DFT results

At the HSE06 level, B2 CsH shows a computed bandgap of 3.6 eV. Experimentally, CsH (Fm-3m) has a band gap of 4.4 eV (at zero pressure).
At the PBE level, Ag3O4 in Pm-3n shows a rigidity modulus of 15 GPa and a Young's modulus E of 44 GPa.
According to PBE, Ti2V3ZnSb3 in P63/mcm has a ΔH_f of -0.2 eV/atom.
According to evGW0 from r2SCAN, CaSnN2 in R-3m has a lowest direct quasiparticle bandgap at the evGW₀ level of 2.91 eV. In experiments on it, the band gap is 2.3 eV (UV-vis diffuse reflectance).